First-principles data

[PET-OMat-S (machine-learned potential)] ferroelectric LiTaO3: volume = 10.8 Å³ per atom [measured: volume = 10.57 Å³/atom (293 K, diffraction)]
[LDA] Hf4Zr2C3N3 (C2/m, #12): volume = 11.7 Å³ per atom